formula  symmetry  case  theory  remark  result  lab value
cuprite Cu2O  -  +2.4% (001) biaxial strain  RPBE  -  V/N 13.8 Å³/atom  unstrained Cu2O (Pn-3m): volume 12.96 Å³/atom (diffraction)
LaNiGa2  Cmmm, no. 65  -  PET-OMAD-S (machine-learned potential)  -  V/N 19.1 Å³/atom  -
TaNbCN  P3m1, no. 156  -  DFT (LDA)  -  V/N 10.8 Å³/atom  -
Pb3SnRu2O9  P4/mmm, no. 123  +1.5% (110) biaxial strain  DFT-PBEsol  -  out-of-plane strain normal to (110) -1.370 %  -
SrZrPd4Ga4  P4mm, no. 99  -4.5% (001) biaxial strain  PET-OMat-S (machine-learned potential)  -  V/N 18.6 Å³/atom  -
L12 ZrIr3  Pm-3m  -  DFT (r2SCAN)  -  minimum optical phonon frequency ω_min at the Γ point (imaginary modes negative) 138.4 cm⁻¹  -
Heusler Ni2MnSn  -  -  WC  -  calculated E_gap 0.00 eV  -
rock salt VN  Fm-3m, no. 225  -  DFT (r2SCAN)  -  density of states within about 0.2 eV of the Fermi energy 0.838 states/eV per atom; average vF 4.415 10⁵ m/s  -
InTiAs2  P3m1  -  MS2  -  net magnetic moment μ 0.25 μB/atom  -
KScHf2O6  I-42m  -  DFT-PBEsol  -  formation energy per atom -3.21 eV per atom  -
B6N5P  R32, no. 155  -  DFT (LDA)  -  calculated smallest direct gap 1.806 eV  -
CsLiTa2O6  Fm-3m  at 2.5 GPa  HSE06@PBE  -  calculated smallest direct gap 3.911 eV  -
AlB3As4  Imm2, no. 44  -  DFT (LDA)  doubtful  density of states within about 0.2 eV of the Fermi energy 0.045 states/eV per atom  -
BaSrZr2O6  Fm-3m, no. 225  -  rSCAN  doubtful  hole conductivity effective mass (directional harmonic mean) 1.242 mₑ  -
Cu2Co2AsSb  P4mm  +1.5% uniaxial strain along [110]  DFT-PBE  -  net magnetic moment μ 0.10 μB/atom  -
In3AlSbAs3  Pmm2  on the lattice of In3AlSbP3  DFT-PBE  -  average nearest-neighbor distance ⟨dNN⟩ 2.535 Å; average of the 4 shortest interatomic distances from the As site 2.580 Å  -
CaAuBi  F-43m  -  DFT-PBEsol  without LO-TO splitting  ω_max(Γ) 179 cm⁻¹  -
TiVSiGe  Pm, no. 6  -  DFT (LDA)  -  density of states within about 0.2 eV of the Fermi energy 0.677 states/eV per atom; average vF 3.293 10⁵ m/s  -
ZnSnN2  P-6m2  -  revTPSS  -  density of states within about 0.2 eV of the Fermi energy 0.254 states/eV per atom  -
ZrTi2Si2Ge  Cmmm, no. 65  pressurized to 15 GPa  DFT-PBE  -  lattice parameter a 3.665 Å; b 4.270 Å; lattice constant c 11.25 Å; mass per unit volume 5.957 g/cc; average nearest-neighbor distance ⟨dNN⟩ 2.579 Å; shortest Zr–neighbor distance in the first coordination shell 2.710 Å  -
MgLuIn3Ga3  P-4m2, no. 115  -  DFT-PBE  -  density of states within about 0.2 eV of the Fermi energy 0.435 states/eV per atom  -
Mn3CoNi8  P4/mmm  -  SevenNet-l3i5 (machine-learned potential)  -  formation energy per atom -0.08 eV per atom  -
rock salt ZnS  -  -  DFT-PBE  -  V/N 16.9 Å³/atom  ZnS (16-layer polytype, P63mc): volume 19.78 Å³/atom (diffraction)
Ru5PdGe2Si  Amm2, no. 38  -  DFT (r2SCAN)  doubtful: it includes the strain energy of another functional's geometry  formation energy per atom -0.14 eV per atom  -
WVSi2  Pmm2, no. 25  -  DFT-PBE  -  V/N 14.1 Å³/atom  -
Cd4S3Te  R-3m, no. 166  -  DFT-PBEsol  without LO-TO splitting  ω_max(Γ) 251 cm⁻¹  -
GeSiCSn  Pmn21, no. 31  -1% uniaxial deformation along [001]  DFT-PBEsol  -  d_max from C to its first coordination shell 1.877 Å; mean transverse normal strain 0.316 %  -
HgMnSi  F-43m  -  SevenNet-l3i5 (machine-learned potential)  not the ground state  C11 112.4 GPa; C12 129.2 GPa; C44 7.28 GPa  -
Ta3CN2  Amm2  -  DFT-PBEsol  -  V/N 11.5 Å³/atom  -
Sn2GeSi  P-4m2, no. 115  -1.5% (001) biaxial strain  DFT (LDA)  doubtful: the k-mesh, or the interpolation on it, may be too coarse; without LO-TO splitting  ω_max(Γ) 342 cm⁻¹  -
Sb2Se2Te  R-3m, no. 166  (0001) plane strained biaxially by +3%, remaining dimensions unchanged  PBE+D3  -  strain energy Es 16.65 meV per atom; average in-plane stress (tensile positive) 2.777 GPa  -
WMo  Cmme, no. 67  (001) plane strained biaxially by +1.6%, remaining dimensions unchanged  EAM (force field)  without LO-TO splitting  ω_max(Γ) 260 cm⁻¹  -